r2SCAN meta-GGA predicts that Cs2AgBiF6 in Fm-3m has a m*_DOS,e of 2.12 m_0, a hole density-of-states effective mass of 2.31 m_0, an averaged hole mass from the r2SCAN meta-GGA of 0.95 m_0, a closest approach in energy of the next band to the lowest conduction band in the vicinity of the CBM of 1.18 eV, a lightest principal electron mass of 0.79 m_0 and an electron effective mass in the heaviest direction of 0.79 m_0.
r2SCAN+rVV10 gives Cd4Te3Se in I-42m a mass density of 5.74 g/cm^3, a decomposition energy (negative if stable) of 7 meV atom⁻¹ and a cohesive energy of 2.50 eV/atom.
HSE06 hybrid DFT gives Bi1 Si1 Te3 in P-31m, No. 162 a calculated band-gap energy of 1.20 eV. Experiment gives Bi1 Si1 Te3 (R-3) a band gap of 0.25 eV (infrared absorption edge).
r2SCAN meta-GGA gives BaSr5Nb36O96 (barium strontium niobium oxide) in C2, No. 5 a mass density of 5.05 g/cm^3, a decomposition energy (negative if stable) of 17 meV atom⁻¹ and a cohesive energy of 6.70 eV/atom.